Computed values

Q: What does r2SCAN give for stage-1 rubidium graphite?
A: The speed of sound for longitudinal waves is 8.98 km/s, the transverse sound velocity is 5.40 km/s and the ΘD is 350 K.
Experimentally, RbC8 (Fddd) has a Debye temperature of 361.9 K (calorimetric, low-temperature calorimetry).

Task: estimate the PBE+D3 result for bismuth selenide iodide (Pnma, no. 62).
Answer: cell volume per atom 32 Å^3/atom
In the lab, BiSeI (Pnma) shows a volume of 32.34 Å³/atom (293 K, diffraction).

Task: estimate the B3LYP result for MgIn2S4 (Imma) (on the r2SCAN structure).
Answer: computed smallest direct gap 2.24 eV

Q: What does HSE06 give for spinel Yb₂CdS₄?
A: The lattice parameter along the a axis is 11.123 Å.
Measurements on it find a = 11.056 Å (X-ray powder diffraction).

Task: estimate the rev-vdW-DF2 result for strontium manganese arsenide (SrMn₂As₂) (P-3m1, no. 164).
Answer: lattice parameter along the a axis 4.185 Å and length of lattice vector c 7.216 Å
In experiments on it, a = 4.296, c = 7.3 Å (trigonal CaAl2Si2-type, 300 K, hexagonal setting, powder XRD Rietveld).

Task: estimate the r2SCANh result for monoclinic diarsenic tritelluride.
Answer: shear modulus of a randomly oriented polycrystal 12.8 GPa, polycrystalline elastic modulus E 30.7 GPa, Poisson's ratio (polycrystalline average) 0.203, single-crystal elastic constant C11 21.5 GPa, single-crystal elastic constant C12 4.8 GPa and single-crystal elastic constant C13 4.1 GPa

Task: estimate the G0W0 from PBE result for orthorhombic plumbous bromide (geometry: r2SCAN-rVV10).
Answer: computed smallest direct gap 4.57 eV
When it is measured, the band gap is 4.23 eV (from exciton spectrum).

Task: estimate the r2SCAN result for rutile cobaltous fluoride.
Answer: single-crystal elastic constant C33 216 GPa, single-crystal elastic constant C44 37.3 GPa and single-crystal elastic constant C66 92.8 GPa

Q: What does r2SCAN give for NaCl-type lithium bromide?
A: The energy of cohesion is 3.19 eV per atom.
In experiments on LiBr (Fm-3m), the cohesive energy is 3.25 eV per atom (from formation heats).

Q: What does G0W0 from r2SCAN give for K₃Ta₂AsSe₁₁ (Cc, no. 9) (geometry: r2SCAN-rVV10)?
A: The computed VBM–CBM gap is 2.3 eV.

Q: What does HSE06+D3 give for berthierite (FeSb₂S₄) (remark: D3 may have made this false)?
A: The computed VBM–CBM gap is 1.9 eV.

Task: estimate the DD-RSH-CAM with spin-orbit coupling result for ZnAl2O4 spinel (Fd-3m) (on the r2SCAN structure).
Answer: computed VBM–CBM gap 7.9 eV

Q: What does r2SCAN give for rock-salt BaS (Fm-3m) (on the r2SCAN+D4 structure)?
A: The high-frequency dielectric constant is 4.40.
Experiment gives it an electronic permittivity of 4.64 (rock-salt).

Task: estimate the PBEsol result for monoclinic Sr₂CaWO₆.
Answer: heat of formation -2.9 eV per atom

Task: estimate the LC-ωPBE result for BaCuSeF (P4/nmm, no. 129) (based on the r2SCAN crystal structure).
Answer: computed VBM–CBM gap 7.2 eV
In the lab, it shows a band gap of 3.0 eV (298 K, bulk sample, undoped).

Task: estimate the LDA result for lanthanum germanide (La₅Ge₃) (P6₃/mcm, no. 193).
Answer: cell volume per atom 28 Å^3/atom